Simulation summary

When CaLi2As2 (space group P-3m1) is calculated with DFT-PBEsol, the density of states within about 0.2 eV of the Fermi energy is 0.548 states/eV per atom, the polarization-averaged intraband plasma energy is 4.417 eV, the intraband plasma energy for polarisation parallel to the basal plane is 5.343 eV, the intraband plasma energy for polarisation parallel to the c axis is 1.200 eV, the ρ × λ (directional average) is 14.33 10⁻¹⁶ Ω m² and the ab-plane ρ × λ is 9.861 10⁻¹⁶ Ω m².
When CaLa2SbN (space group P4/mmm) is calculated with hybrid DFT (HSE06), the density of states within about 0.2 eV of the Fermi energy is 0.532 states/eV per atom.
When Ga3AlN2As2 (space group P3m1) is calculated with DFT (r2SCAN), the density of states within about 0.2 eV of the Fermi energy is 0.101 states/eV per atom.
We ran DFT (LDA) on WPt2Cu (space group Pmmm) and found that its density of states within about 0.2 eV of the Fermi energy is 0.676 states/eV per atom and its Fermi-surface average of vF is 4.600 10⁵ m/s.
When MgSc2O (space group R3m) is calculated with HSE03, the density of states within about 0.2 eV of the Fermi energy is 0.596 states/eV per atom and the Fermi-surface average of vF is 3.327 10⁵ m/s.
When YCu4Ga2 (space group I4/mmm) is calculated with TM, the density of states within about 0.2 eV of the Fermi energy is 0.344 states/eV per atom.
When ZrGa2 (space group P6/mmm) is calculated with rSCAN, the density of states within about 0.2 eV of the Fermi energy is 0.168 states/eV per atom and the Fermi-surface average of vF is 4.913 10⁵ m/s.
We ran DFT (r2SCAN) on AgRhCuSi (space group F-43m) (on the lattice of IrRhCuSi) and found that its density of states within about 0.2 eV of the Fermi energy is 0.404 states/eV per atom, its Fermi-surface average of vF is 8.025 10⁵ m/s, its polarization-averaged intraband plasma energy is 7.770 eV and its ρ × λ (directional average) is 7.205 10⁻¹⁶ Ω m².
We ran DFT (r2SCAN) on SrMg2Sn2 (space group I4/mmm) and found that its density of states within about 0.2 eV of the Fermi energy is 0.290 states/eV per atom.
Experimentally, In (I4/mmm) has a plasma energy of 10.9 eV (unrestricted Drude plus two-Lorentz fit). We ran vdW-DF-cx on hcp In (space group P63/mmc) and found that its density of states within about 0.2 eV of the Fermi energy is 0.474 states/eV per atom, its Fermi-surface average of vF is 13.05 10⁵ m/s, its polarization-averaged intraband plasma energy is 9.659 eV, its intraband plasma energy for polarisation parallel to the basal plane is 9.285 eV, its intraband plasma energy for polarisation parallel to the c axis is 10.37 eV and its ρ × λ (directional average) is 7.813 10⁻¹⁶ Ω m².
When MnAu2Ga (space group Fm-3m) (+1.2% uniaxial strain along [110]) is calculated with DFT-PBEsol, the density of states within about 0.2 eV of the Fermi energy is 0.402 states/eV per atom, the Fermi-surface average of vF is 7.877 10⁵ m/s, the spin polarisation in the vicinity of the Fermi level is -18.34 % and the maximum spin magnetic moment on a single atom is 3.837 Bohr magnetons.
When MoNi3Zn2 (space group P4/mmm) is calculated with hybrid DFT (HSE06), the density of states within about 0.2 eV of the Fermi energy is 0.425 states/eV per atom, the Hill-averaged shear modulus GH is 86.13 GPa, the modulus of elasticity (Hill average) is 223.2 GPa, the elastic tensor component C11 is 319.4 GPa, the elastic tensor component C12 is 100.6 GPa and the elastic tensor component C13 is 144.3 GPa.
When Hf4CN3 (space group P4/mmm) is calculated with hybrid DFT (HSE06), the density of states within about 0.2 eV of the Fermi energy is 0.227 states/eV per atom.
When MgTl2Te4 (space group R-3m) is calculated with BEEF-vdW, the density of states within about 0.2 eV of the Fermi energy is 0.242 states/eV per atom.
When Zr4AuAlN2 (space group P-6m2) is calculated with WC, the density of states within about 0.2 eV of the Fermi energy is 0.514 states/eV per atom.
When NbTi3Si2Ge2 (space group Pmmm) is calculated with DFT-PBEsol, the density of states within about 0.2 eV of the Fermi energy is 0.612 states/eV per atom, the Hill-averaged shear modulus GH is 46.81 GPa, the modulus of elasticity (Hill average) is 126.5 GPa, the νH is 0.351, the aggregate compressional wave velocity VP is 5.834 km/s and the S-wave velocity of the polycrystalline material is 2.797 km/s.
When Ga3AlN2P2 (space group P3m1) (+1.5% uniaxial strain along [11-20], other dimensions held) is calculated with MS-PBEl, the density of states within about 0.2 eV of the Fermi energy is 0.070 states/eV per atom.
When AlB2 (space group P6/mmm) (+0.5% uniaxial strain along [0001]) is calculated with DFT-PBEsol, the density of states within about 0.2 eV of the Fermi energy is 0.125 states/eV per atom, the ΔE vs. the undeformed cell is 0.321 meV/atom and the uniaxial stress (+ tensile, − compressive) is 2.199 GPa.
When AgCu2I4 (space group P-42m) (+2.4% biaxial strain in the (001) plane) is calculated with DFT (r2SCAN) (remark: doubtful: the average over energy may be far from the value at the Fermi level itself, and can even change the other way), the density of states within about 0.2 eV of the Fermi energy is 0.810 states/eV per atom.
When Pd2CdZn6 (space group P-62m) is calculated with WC, the density of states within about 0.2 eV of the Fermi energy is 0.310 states/eV per atom.
We ran LDA (VWN) on MoC (space group Cmcm) and found that its density of states within about 0.2 eV of the Fermi energy is 0.508 states/eV per atom and its Fermi-surface average of vF is 5.783 10⁵ m/s.
We ran DFT (r2SCAN) on TiMoAgAl (space group Pmmm) and found that its density of states within about 0.2 eV of the Fermi energy is 0.498 states/eV per atom, its Fermi-surface average of vF is 3.362 10⁵ m/s, its polarization-averaged intraband plasma energy is 3.628 eV and its ρ × λ (directional average) is 17.99 10⁻¹⁶ Ω m².
We ran WC on Sc2GaP (space group R-3m) and found that its density of states within about 0.2 eV of the Fermi energy is 0.455 states/eV per atom and its Fermi-surface average of vF is 5.048 10⁵ m/s.
We ran hybrid DFT (HSE06) on SrMgAg (space group P4/nmm) (on the lattice of SrMgZn) and found that its density of states within about 0.2 eV of the Fermi energy is 0.661 states/eV per atom.